Calculated properties

awaruite (Ni3Fe) by SevenNet-l3i5 (machine-learned potential) -> V/N 11 Å³/atom; vs observed: volume = 11.14 Å³/atom (diffraction)
cubic perovskite CaHfO3 [Pm-3m] by WC -> V/N 13 Å³/atom
NiSi2 [Fm-3m] by RPBE -> V/N 14 Å³/atom; vs observed: volume = 13.17 Å³/atom (diffraction)
YSc2InN4 [I4/mmm], -1.5% uniaxial strain along [110] by PET-MAD-S 1.6 (machine-learned potential) -> V/N 12 Å³/atom
Sc4CuAgAl2 [P4/mmm, #123], +1% equibiaxial strain in (001) by MACE-MPA-0 (machine-learned potential) -> V/N 20 Å³/atom
RuCo3Si8 [C2/m, #12], under 4.5 GPa by DFT (PBE) -> V/N 13 Å³/atom
TaW [Cmmm, #65], uniaxial [100] strain of +3% by DFT (PBEsol) -> V/N 17 Å³/atom
2H-ZnSe by SevenNet-0 (machine-learned potential) -> V/N 24 Å³/atom; vs observed: volume = 22.39 Å³/atom (diffraction)